Computed values

* La3ZnIn2 [P4/mmm]: PBEsol electronic DOS in a window of about ±0.2 eV centered on the Fermi energy 0.869 states/eV per atom, arithmetic mean of the Voigt and Reuss shear moduli 23.13 GPa, aggregate Young's modulus Y (VRH) 60.45 GPa, elastic tensor component C11 67.08 GPa, elastic tensor component C12 40.28 GPa, elastic tensor component C13 47.09 GPa
* Ag3Sb [Pmmn], biaxially strained by +1.5% in the (010) plane: PBEsol electronic DOS in a window of about ±0.2 eV centered on the Fermi energy 0.228 states/eV per atom, strain energy 3.264 meV per atom, half-trace of the in-plane stress tensor (compression negative) 1.888 GPa
* NbO [Pm-3m]: LDA electronic DOS in a window of about ±0.2 eV centered on the Fermi energy 0.389 states/eV per atom
* Co2FeAl [Fm-3m], +0.75% uniaxial strain along [111]: LDA electronic DOS in a window of about ±0.2 eV centered on the Fermi energy 0.380 states/eV per atom, Fermi-surface average of v_F 4.745 10⁵ m/s, spin polarization near the Fermi level 21.18 %, largest local spin magnetic moment μ_spin 2.637 Bohr magnetons [measured: CoFe0.5Al0.5 (Pm-3m): ordered moment 2.68 μB (film, 10 nm, for Fe, 300 K, XMCD sum rules)]
* TaIr2Cu [I4/mmm], ε_biax = +1.6% in the (001) plane, all other strains zero: BLYP electronic DOS in a window of about ±0.2 eV centered on the Fermi energy 0.514 states/eV per atom, Fermi-surface average of v_F 5.287 10⁵ m/s, strain energy 10.60 meV per atom, half-trace of the in-plane stress tensor (compression negative) 6.794 GPa
* AgCuS [P63/mmc]: HSE06 electronic DOS in a window of about ±0.2 eV centered on the Fermi energy 0.019 states/eV per atom
* HfNi2Si2 [I4/mmm], 10 GPa: PBEsol+SOC electronic DOS in a window of about ±0.2 eV centered on the Fermi energy 0.522 states/eV per atom
* Mg6Al2N [Fm-3m]: WC electronic DOS in a window of about ±0.2 eV centered on the Fermi energy 0.442 states/eV per atom
* Mg2Sc3Ag [P4/mmm]: PBEsol electronic DOS in a window of about ±0.2 eV centered on the Fermi energy 1.060 states/eV per atom, unscreened plasma energy averaged over polarisation directions 3.594 eV, in-plane Drude plasma frequency 3.651 eV, free-carrier plasma energy in the c direction 3.479 eV, bulk resistivity × MFP, directional mean 12.92 10⁻¹⁶ Ω m², basal-plane ρλ 12.62 10⁻¹⁶ Ω m²
* Ti3TaNi2 [Fmm2], cell parameters taken from Zr3TaNi2: LDA electronic DOS in a window of about ±0.2 eV centered on the Fermi energy 1.513 states/eV per atom
* RbCd4P2Bi [R-3m]: rev-vdW-DF2 electronic DOS in a window of about ±0.2 eV centered on the Fermi energy 0.161 states/eV per atom
* CdCu2SnTe3Se [Cm]: PBEsol electronic DOS in a window of about ±0.2 eV centered on the Fermi energy 0.061 states/eV per atom
* CaMgSb [I4/mmm]: HSE06 electronic DOS in a window of about ±0.2 eV centered on the Fermi energy 0.178 states/eV per atom
* MgGa2Ge [P4/mmm]: LDA electronic DOS in a window of about ±0.2 eV centered on the Fermi energy 0.430 states/eV per atom
* AgZrZn2 [Amm2], cell parameters taken from MgZrZn2: r2SCAN electronic DOS in a window of about ±0.2 eV centered on the Fermi energy 0.635 states/eV per atom, Fermi-surface average of v_F 3.599 10⁵ m/s, unscreened plasma energy averaged over polarisation directions 3.726 eV, bulk resistivity × MFP, directional mean 15.54 10⁻¹⁶ Ω m²
* HfTaTi2N4 [Pmmm]: BLYP electronic DOS in a window of about ±0.2 eV centered on the Fermi energy 0.416 states/eV per atom
* La2Ru3Pt [R-3m]: r2SCAN electronic DOS in a window of about ±0.2 eV centered on the Fermi energy 0.607 states/eV per atom
* Rh2In3 [P-3m1], 4 GPa: LDA electronic DOS in a window of about ±0.2 eV centered on the Fermi energy 0.633 states/eV per atom
* EuP2O4I [P4/mmm]: LDA+U+SOC electronic DOS in a window of about ±0.2 eV centered on the Fermi energy 0.467 states/eV per atom, largest local spin magnetic moment μ_spin 6.120 Bohr magnetons, largest orbital moment magnitude on any atom 1.165 Bohr magnetons
* Heusler TaCo2Al, -2.25% strain applied along the [110] axis: PBEsol+SOC electronic DOS in a window of about ±0.2 eV centered on the Fermi energy 0.510 states/eV per atom, largest local spin magnetic moment μ_spin 0.943 Bohr magnetons, largest orbital moment magnitude on any atom 0.053 Bohr magnetons [measured: unstrained TaCo2Al (Fm-3m): ordered moment 0.75 μB (for Co)]
* Ti2CuAg3 [P-6m2], biaxially strained by +0.75% in the (11-20) plane: PBEsol electronic DOS in a window of about ±0.2 eV centered on the Fermi energy 0.755 states/eV per atom, strain energy 1.216 meV per atom, half-trace of the in-plane stress tensor (compression negative) 1.663 GPa
* FeB [Cmcm]: r2SCAN+SOC electronic DOS in a window of about ±0.2 eV centered on the Fermi energy 0.475 states/eV per atom, largest local spin magnetic moment μ_spin 2.038 Bohr magnetons, largest orbital moment magnitude on any atom 0.022 Bohr magnetons [measured: FeB (Pnma): ordered moment 1.1 μB (for Fe, 4 K, magnetisation)]
* TaGa [Cmmm]: r2SCAN (remark: doubtful) electronic DOS in a window of about ±0.2 eV centered on the Fermi energy 0.348 states/eV per atom
* CrNi2Ag [P4/mmm], 10 GPa: LDA electronic DOS in a window of about ±0.2 eV centered on the Fermi energy 0.838 states/eV per atom, Fermi-surface average of v_F 3.504 10⁵ m/s
* ZrIrAl [P63/mmc]: r2SCAN+rVV10 electronic DOS in a window of about ±0.2 eV centered on the Fermi energy 0.410 states/eV per atom
* W3Fe5 [P4/mmm]: HSE06 electronic DOS in a window of about ±0.2 eV centered on the Fermi energy 0.286 states/eV per atom, spin polarization near the Fermi level 21.70 %, largest local spin magnetic moment μ_spin 2.923 Bohr magnetons
* ZnAsTe [Pmn21]: SG4 electronic DOS in a window of about ±0.2 eV centered on the Fermi energy 0.380 states/eV per atom
* V2W [I4/mmm]: HSE06 electronic DOS in a window of about ±0.2 eV centered on the Fermi energy 0.926 states/eV per atom, Fermi-surface average of v_F 5.264 10⁵ m/s
* AgRh2Si [P4/mmm]: HSE12s electronic DOS in a window of about ±0.2 eV centered on the Fermi energy 0.346 states/eV per atom, Fermi-surface average of v_F 6.432 10⁵ m/s
* alpha′-Ag3In [Pm-3m]: OFR2 electronic DOS in a window of about ±0.2 eV centered on the Fermi energy 0.296 states/eV per atom, Fermi-surface average of v_F 12.28 10⁵ m/s
* WSSe [C2/m]: LDA electronic DOS in a window of about ±0.2 eV centered on the Fermi energy 0.349 states/eV per atom
* Ti3Cu [P4/mmm]: PBEsol electronic DOS in a window of about ±0.2 eV centered on the Fermi energy 0.892 states/eV per atom, Fermi-surface average of v_F 2.167 10⁵ m/s